Calculated properties

formula	space group	system	lab value	method	remark	result
Zr3Ni3Sb4	I-43d	-	thermal conductivity 4.3 W/(m K) (polycrystal, 295 K, measured total thermal conductivity)	r2SCAN	-	κ_lat along the a axis at 300 K from the phonon Boltzmann equation in r2SCAN 3.82 W/m-K; r2SCAN lattice thermal conductivity κ_L in the b direction at 300 K from the phonon Boltzmann equation 3.82 W/m-K; lattice thermal conductivity along [001] at 300 K obtained by solving the BTE with r2SCAN force constants 3.82 W/m-K; r2SCAN BTE mean free path Λ_50 at 50% thermal conductivity accumulation at 300 K 27.8 nm; four-phonon (4ph) share of scattering among the phonons responsible for heat transport at 300 K from the Peierls–Boltzmann equation in r2SCAN 5.0 %; r2SCAN phonon thermal conductivity κ_ph in the direction of best heat conduction at 300 K 3.82 W/m-K
orthorhombic rubidium chromate	Pnma	(102) surface, nonmagnetic calculation	-	r2SCAN	-	surface energy σ 0.3 J m⁻²
tetragonal Sc4ZrN4	I4/m	-	-	r2SCAN	-	r2SCAN electron-phonon resistivity at 300 K in the lowest-resistivity direction, including any SOC correction 23.52 μΩ-cm
tetragonal Sr2NbO4	I4/mmm	-	-	PBEsol	the magnetic order is undecided	maximum local moment m_max 0.12 Bohr magnetons; spontaneous magnetization 0.00 T; abs((N_↑ − N_↓)/(N_↑ + N_↓)) at E_F 0.00 %; E(lowest non-FM order) − E(FM) -1 meV per magnetic atom
orthorhombic Ti3Mo13	Amm2	-	-	r2SCAN+rVV10	-	volume per atom 16 Å³/atom
cubic TaMo2	Fd-3m	-	-	derived from Eliashberg theory (on r2SCAN's linear response, with PBEsol's spin-orbit correction)	-	defect-free depairing current density j_dp 161.8 MA/cm²
monoclinic Zr3BiTe	P2_1/m	-	-	r2SCAN+rVV10, with independent particles	-	k (film, λ = 193 nm) 2.27; 193 nm refractive index (RI) of the film 1.70
orthorhombic silver thiophosphate	Pmn2_1	-	-	HSE06 with spin-orbit coupling where it matters, at 300 K	-	hole density-of-states effective mass (HSE06) 1.12 m₀
tetragonal YFeSi	P4/nmm	-	-	r2SCAN	-	computed band gap 0.0 eV
hexagonal Sc2InO	P6_3/mmc	temperature: 300, grain: 20	-	r2SCAN	without scattering by electrons; metallic, and in good metals electrons carry most of the heat; the lattice part leaves out scattering by electrons, so may be too high	largest principal value of the r2SCAN BTE lattice thermal conductivity tensor at 300 K 11.31 W/m-K; isotope-pure κ_ph at T = 300 K, averaged over directions (BTE, r2SCAN) 9.98 W/m-K; κ_lat along the a axis at 300 K from the phonon Boltzmann equation in r2SCAN 11.31 W/m-K; r2SCAN lattice thermal conductivity κ_L in the b direction at 300 K from the phonon Boltzmann equation 11.31 W/m-K; lattice thermal conductivity along [001] at 300 K obtained by solving the BTE with r2SCAN force constants 7.25 W/m-K
α-lithium amide	I-4	-	-	the Bethe-Salpeter equation for an X-ray absorption spectrum (on r2SCAN's bands)	-	X-ray absorption cross section at the first maximum of the nitrogen K edge from the Bethe–Salpeter equation 1.40 Mb
wollastonite (calcium metasilicate)	P-1	-	-	a photodiode's simulation (drift-diffusion, with HSE06's gap and AMSET on r2SCAN's bands)	-	product of 3 dB bandwidth and QE 0.00 GHz; quantum efficiency at a wavelength of 266 nm 0.00 %
YZrNi2	P21/m	-	-	r2SCAN	-	formation enthalpy -0.4 eV/atom
tetragonal GaSiO3	I4_1/a	-	-	r2SCAN0	-	computed E_g^dir 5.31 eV; mass density 3.08 g/cm^3; formation energy ΔE_cp relative to the most competing phases 136 meV/atom
Nd3Ga5SiO14	P3	-	-	Boltzmann equation in r2SCAN	-	relative coherence contribution to the lattice thermal conductivity at 300 K (BTE, r2SCAN) 65.11 %; κ_L anisotropy (max/min) at 300 K from the r²SCAN phonon BTE 1.43; minimum over directions of the lattice thermal conductivity κ_l at 300 K from r2SCAN Boltzmann transport 0.93 W/m-K; average phonon linewidth-to-frequency ratio at 300 K from the Boltzmann transport equation with r2SCAN 6.61 %; average lattice thermal conductivity at 300 K (r2SCAN) 1.06 W/m-K
trigonal SrGe4O9	P321	-	-	DD-r2SCANH with spin-orbit coupling	-	E_g^dir − E_g (DD-r2SCANH) 0.00 eV